Computed values

Q: What does r2SCAN+rVV10 give for Pd5Te (C2/m)?
A: The average volume per atom is 16.0 Å³/atom.

Q: What does r²SCAN give for orthorhombic Zr4GaC2 (Cmcm)?
A: The average volume per atom is 16.5 Å³/atom.

Q: What does r²SCAN give for monoclinic Y3Au4Ga7 (C2/m)?
A: The average volume per atom is 19.1 Å³/atom.

Task: estimate the r²SCAN result for rhombohedral CdGa4Sb4Se (R3m).
Answer: average volume per atom 28.9 Å³/atom

Q: What does r²SCAN give for orthorhombic Ba2U2O7 (Imma)?
A: The average volume per atom is 17.3 Å³/atom.

Q: What does r2SCAN+U+rVV10 give for hexagonal delafossite YCuO2?
A: The average volume per atom is 15.2 Å³/atom.

Task: estimate the r²SCAN result for monoclinic BaCu2(AsO4)2 (P21/c).
Answer: average volume per atom 14.0 Å³/atom
When it is measured, the volume is 13.88 Å³/atom (diffraction).

Q: What does r²SCAN give for orthorhombic YHf3N4 (Cmmm)?
A: The average volume per atom is 12.2 Å³/atom.

Q: What does r²SCAN give for orthorhombic ScGe2 (Cmcm) (no spin)?
A: The average volume per atom is 18.4 Å³/atom.

Task: estimate the revTPSS result for D03 TaW3.
Answer: average volume per atom 16.0 Å³/atom

Task: estimate the r²SCAN result for monoclinic Y2Fe2Si2B (C2/m).
Answer: average volume per atom 16.0 Å³/atom

Q: What does r2SCAN+rVV10 give for cubic ordered InAs0.75P0.25 (P-43m)?
A: The average volume per atom is 27.4 Å³/atom.